Calculated properties

SevenNet-l3i5 (machine-learned potential) predicts that Hg3S2Se (P3m1) has a c44 of 11.29 GPa, a VRH Poisson's ratio of 0.373, an aggregate compressional wave velocity V_P of 2.961 km/s, a shear sound speed (polycrystalline) of 1.335 km/s and a Debye temperature from elastic wave velocities of 147.0 K.
r2SCAN+D3(BJ) gives Ga4SeS3 (P3m1) (+1% biaxial strain in the (0001) plane) an orientationally averaged effective hole mass (harmonic average) of 0.419 m_0, an E_strained − E_unstrained of 1.722 meV atom⁻¹ and a ⟨σ_∥⟩ (tension positive) of 1.377 GPa.
GGA-PBE predicts that Ca3Zn2O5 (R-3m) has an orientationally averaged effective hole mass (harmonic average) of 0.918 m_0.
GGA-PBE gives Li2MoO4 (Fd-3m) (remark: doubtful) an orientationally averaged effective hole mass (harmonic average) of 1.732 m_0.
r²SCAN gives Ca2BiTaO6 (P4/mmm) an E_f of -2.36 eV atom⁻¹.
LDA gives NbTaN2 (P-6m2) an E_f of -1.53 eV atom⁻¹.
LDA predicts that YScAl2N4 (Cm) has an atomic volume of 10.5 Å^3/atom.
HSE predicts that Sn2Ge3Si3 (Cm) has a theoretical VBM–CBM gap of 0.80 eV.
GGA-PBE gives MnFe4B2Ge (I4/mcm) an E_f of -0.25 eV atom⁻¹.
GGA-PBE predicts that inverse Heusler Mn2RuSi (F-43m) (remark: doubtful) has a total magnetic moment per atom of 0.50 μB per atom.
GW (G₀W₀@PBE) predicts that YScInN3 (Imm2) (-2.4% biaxial strain in the (001) plane) has a theoretical VBM–CBM gap of 1.78 eV.
SevenNet-0 (machine-learned potential) predicts that Co2NiCu (P-6m2) has a lowest zone-center optical phonon frequency (negative if imaginary) of 80.88 1/cm.
HSE06@PBE gives Al4S3Se3 (P2/m) (+0.75% uniaxial strain along [100]) a theoretical VBM–CBM gap of 1.24 eV.
PET-MAD-S 1.6 (machine-learned potential) gives C5Si7 (Cm) a polycrystalline shear modulus in the Voigt-Reuss-Hill approximation of 109.2 GPa, a Young's modulus (Voigt–Reuss–Hill average) of 266.7 GPa, a VRH Poisson's ratio of 0.221, an aggregate compressional wave velocity V_P of 10.15 km/s, a shear sound speed (polycrystalline) of 6.071 km/s and a Debye temperature from elastic wave velocities of 873.9 K.
mBJ predicts that WMoS2Se2 (Cm) (+2.4% uniaxial strain along [001]) has a theoretical direct band gap of 1.476 eV. Experimentally, WMoS2Se2 (alloy, P63/mmc) has an optical gap of 1.74 eV (nanostructure, UV-Vis absorbance).
r²SCAN gives SnGeSeTe (R3m) (+3% uniaxial strain along [0001]) a theoretical direct band gap of 0.651 eV.